hexagonal Fe3AlGe2 (space group No. 191) (ISPIN = 1) was studied in r2SCAN, where its volume equals 13.8 Å³ per atom.

rhombohedral KAg2PCl6 (space group No. 146) was studied in SevenNet-0+D3(BJ) (machine-learned potential) (remark: doubtful: it relaxed to a cell whose proportions differ from the given one's by over 8%), where its volume equals 31.3 Å³ per atom.

Within r2SCAN+rVV10, ScPbIO6 (space group P312) is found to have a volume of 14.3 Å³ per atom.

stillwellite-type PbBPO5 was studied in HSE06, where its volume equals 12.0 Å³ per atom. As measured, PbBPO5 (P3121) has a volume of 11.55 Å³/atom (diffraction).

trigonal Sn3Ge2Si (space group No. 156) was studied in r2SCAN, where its volume equals 28.4 Å³ per atom.

rhombohedral Sn3NO4F3 (space group No. 146) was studied in r2SCAN, where its volume equals 17.2 Å³ per atom.

Within r2SCAN, hexagonal AgMnS2 (space group No. 194) (remark: doubtful: it relaxed to a cell whose proportions differ from the given one's by over 8%) is found to have a volume of 20.1 Å³ per atom.

La2ZnPtO6 (space group P21/c) was studied in TM, where its volume equals 12.6 Å³ per atom.